Computed values

crystal	space group	case	expt.	theory	remark	result
Al3GaN4	P-43m	-	Al0.75Ga0.25N (alloy, wurtzite, P63mc): band gap 5.25 eV (film, 300 K, deep-UV photoluminescence)	LDA (VWN)	-	computed E_g 3.37 eV
In2MnZr6	P-62m, #189	-	-	DFT-LDA	-	density of states N(E) averaged over approximately E_F ± 0.2 eV 1.065 states/eV per atom
rutile GeO2	P42/mnm	+2.25% shear strain between [001] and [110]	unstrained GeO2 (rutile-type, P42/mnm): highest zone-centre phonon 873 cm⁻¹ (300 K, micro-Raman spectroscopy)	B3LYP	without LO-TO splitting	ω_max(Γ) 836 cm-1
ordered TaAs0.5P0.5	R3m, #160	-	-	DFT (r2SCAN)	-	cell volume per atom 16.8 Å3/atom
Gd3As2Bi	P-3m1, #164	-	-	MACE-MPA-0 (machine-learned potential)	-	frequency of the lowest Γ-point optical mode (negative values denote imaginary frequencies) 69.63 cm-1
trirutile magnesium tantalate	-	(001) in-plane biaxial strain of +1.5%	unstrained MgTa2O6 (P42/mnm): volume 11.38 Å³/atom (diffraction)	DFT (r2SCAN)	-	cell volume per atom 11.6 Å3/atom
B2 W0.5Mo0.5	Pm-3m, #221	-	-	PET-OMAD-S (machine-learned potential)	-	energy relative to the Cmmm phase -3.06 meV per atom
TiO	P-62m	-1.6% biaxial strain in the (10-10) plane	-	PET-MAD-S 1.6 (machine-learned potential)	-	strain energy per atom 7.935 meV per atom; half-trace of the in-plane stress tensor (compression negative) -7.844 GPa